crystal	space group	system	theory	remark	computed band gap [eV]	measured
Hf$_3$Zr$_3$RuN$_7$	I4mm, No. 107	-	DFT (PBE)	-	0.00	-
CoAuAg$_6$In$_4$	Cm, No. 8	-	DFT-LDA	-	0.00	-
ZrSi$_5$N$_8$	Pm, No. 6	-	DFT (PBEsol)	-	2.50	-
LiH	Fm$\bar{3}$m, No. 225	biaxially strained by +2% in the (001) plane	DFT (PBE)	-	2.77	-
HfZrO$_4$	P$\bar{4}$m2, No. 115	-1.5% strain along [001], no Poisson relaxation	B3LYP	-	6.12	-
beta-SrSi$_2$	I4$_1$/amd, No. 141	biaxially strained by +1.5% in the (001) plane	DFT (PBE)	-	0.00	unstrained SrSi2 (SrSi2 type, P4332): band gap = 0.04 eV (thermal gap from carrier density at 180-300 K, Hall carrier density)
InGa$_3$Te$_4$	P3m1, No. 156	-	HSE06@PBE	-	0.68	-
In$_3$GaSe$_4$	Cmmm, No. 65	in the In$_3$GaTe$_4$ lattice	DFT (PBEsol)	-	0.00	-
WMo$_3$S$_8$	Pmm2, No. 25	biaxially strained by +3% in the (010) plane	HSE06@PBE	-	0.88	-
β-GaSe	-	(0001)-plane biaxial strain: +2%, cell clamped out of plane	HSE06@PBE	-	1.16	unstrained GaSe (P63/mmc): band gap = 2.0 eV
Sb4SeTe5	Cm	at 3 GPa	HSEsol	doubtful: the gap is so narrow that the bands may be crossed or inverted	0.14	-
MnS2	Pnma	-	DFT (PBE)	-	0.00	MnS2 (Pa-3): band gap = 2.0 eV (approximate value quoted from Zhou et al.)
Sn$_3$SiO$_8$	Cmmm, No. 65	-	AM05	-	1.05	-
WVO4	Cmmm	+2.4% uniaxial strain along [100]	DFT-LDA	-	0.00	-
BaSrTi$_2$O$_6$	Amm2, No. 38	-	DFT (PBEsol)	-	1.96	Ba0.5Sr0.5TiO3 (alloy, Pm-3m): optical gap = 3.2 eV (film, spin-coated at 8000 rpm on Si, annealed at 850 C, Tauc plot from reflectance)
LaCrGe3	P63/mmc	no spin	DFT (r2SCAN)	-	0.00	LaCrGe3 (hexagonal, P63/mmc): band gap = 0 eV (metallic, no gap)
Ga2SeTe2	-	sheet, on the lattice of Sc2SeTe2	hybrid DFT (HSE06)	-	0.00	-
Mn3CoSi4	R3	-3% uniaxial strain along [0001]	DFT (PBE)	-	0.00	-
SiC	P6$_3$/mmc, No. 194	in the GeC lattice	hybrid DFT (HSE06)	-	1.11	unstrained SiC (6H, P63mc): band gap = 3.0 eV (UV-Vis-NIR transmission)
Ti3Co3Ge2Si	P-6	-	LAK	-	0.00	-
Cs$_2$SnI$_6$ double perovskite	-	biaxially strained by -3% in the (001) plane	DFT (r2SCAN)	-	0.21	-
Sr$_2$ZrTiO$_6$	I4/m, No. 87	-	DFT (PBEsol)	-	2.73	-
Ti4VN5	Immm	-	rev-vdW-DF2	-	0.00	-
Li$_2$GeO$_3$	Cmc2$_1$, No. 36	-	r2SCAN+D3(BJ)	-	4.39	optical gap = 6.0 eV
Ga$_2$NP	P3m1, No. 156	biaxially strained by -3.6% in the (0001) plane	rSCAN	-	0.00	-
SiSSe	P3m1, No. 156	in the GeSSe lattice	hybrid DFT (HSE06)	-	1.41	-
anatase TiO2	I41/amd	+1% uniaxial strain along [110]	HSEsol	-	3.50	unstrained TiO2 (anatase, I41/amd): band gap = 3.2 eV (bulk)
ZrTiSnSe$_6$	-	2D sheet, under an in-plane biaxial strain of +2.4%	hybrid DFT (HSE06)	-	1.08	-
In$_4$Se$_3$S	Cm, No. 8	biaxially strained by -3% in the (100) plane	r2SCAN+D3(BJ)	-	1.37	-
BiScSeTe2	-	sheet, +4.8% uniaxial strain along a shortest lattice vector, other dimensions held	HSEsol	-	1.27	-
GeSiC$_2$	P$\bar{6}$m2, No. 187	ordered P$\bar{6}$m2 structure with 0% unlike-atom pairs	rev-vdW-DF2	-	1.44	-
La2Ag3Cu3Al4	Amm2	-	vdW-DF-C09	-	0.00	-